| crystal | symmetry | system | expt. | theory | remark | result |
|---|---|---|---|---|---|---|
| TiTcGa | I4mm | (001) surface | - | r2SCAN | may be polar | surface formation energy 2.09 J/m^2 |
| HoRh4Si2 (410) surface | Pnma, No. 62 | - | - | r2SCAN | - | electron work function 4.35 eV |
| AlCdSbTe | Pmn21, No. 31 | - | - | HSE06 | - | formation enthalpy -0.43 eV atom⁻¹ |
| N34Sc39 | P-3m1, No. 164 | - | - | r2SCAN | - | density ρ 4.12 g/cm³; decomposition energy ΔE_d (compound minus competing phases) 17 meV/atom; cohesive energy (E_coh) 6.41 eV atom⁻¹; total DOS at the Fermi energy 0.16 per eV per atom |
| O3TiTl2 | Pnma, No. 62 | start: r²SCAN | - | G0W0@r2SCAN | - | min. E_g^dir (G0W0, r2SCAN start) 3.34 eV; G₀W₀/r²SCAN gap difference E_g(direct) − E_g(fundamental) 0.00 eV |
| Y2AuSn | Amm2 | - | - | r2SCAN | - | formation enthalpy -0.91 eV atom⁻¹ |
| HoTe4Tl (001) surface | P4/nbm, No. 125 | - | - | r2SCAN+rVV10 | may be polar | surface formation energy 0.45 J/m^2 |
| Co7Nb8O48ScSr16 (100) surface | Fm-3m, No. 225 | spin-paired calculation | - | r2SCAN | - | surface formation energy 1.32 J/m^2 |
| N3ScW (110) surface | C2/c, No. 15 | - | - | r2SCAN | - | surface formation energy 1.21 J/m^2 |
| AgCu2PTe4 (112) surface | I-42m, No. 121 | slab: large | - | r2SCAN | - | H adsorption energy (r2SCAN) -0.35 eV |
| C4NTi8 | R-3m, No. 166 | - | - | r2SCAN | - | bulk modulus B_0 184 GPa |
| Al8In3Sb12V (101) surface | P1, No. 1 | - | - | r2SCAN+rVV10 | - | surface formation energy 0.70 J/m^2 |
| CdZnTe2 | I-42d | interstitial Be | - | r2SCAN+rVV10 | - | excess volume of the cell with one added Be atom over the pristine cell 17.9 Å^3; ΔM_tot of the cell on adding one Be atom 0.00 μB |
| CI2Y2 | P-3m1, No. 164 | hydrogen interstitial (H_i) | - | r2SCAN+rVV10, against HSE06's band edges | - | ΔE_form(H_i, q = +1) at the VBM -0.80 eV |
| Li2CuO2 | Immm | - | volume = 9.80 Å³/atom (diffraction) | r2SCAN+U | - | atomic volume 9.7 Å³ per atom |
| AgNi2Zr2 (210) surface | P4/mbm, No. 127 | spin-paired calculation | - | r2SCAN | - | electron work function 4.25 eV |
| AgNaSb2 | P21/m, No. 11 | - | - | r2SCAN+rVV10 | - | net spin moment 0.00 μB per atom |
| As27Ga26Mo | F-43m, No. 216 | - | - | r2SCAN | - | atomic volume 22.8 Å³ per atom |
| Mg2CdZnTe4 | I-42m | neutral Cd vacancy | - | r2SCAN+rVV10 | - | change in net magnetic moment per vacancy 1.94 μB |
| Mg3VO4 | P2/c | - | - | r2SCAN+U | - | net spin moment 0.00 μB per atom |
| Cd3MgSe4 | P-43m, No. 215 | - | - | r2SCAN+rVV10 | - | net spin moment 0.00 μB per atom |
| CaCrO4 | I41/a | - | - | r2SCAN | - | calculated bandgap 2.45 eV |
| GeMg2O4 | Fd-3m, No. 227 | - | GeMg2O4 (spinel, Fd-3m): optical gap = 5.1 eV (film, spectroscopic ellipsometry) | HSE06 | - | calculated smallest valence-to-conduction band separation at the same k-point 5.22 eV; calculated electronic band gap E_g with SOC included 5.21 eV |
| As4HIn2MgSn | Cm, No. 8 | spin-paired calculation | - | r2SCAN | - | atomic volume 25.9 Å³ per atom |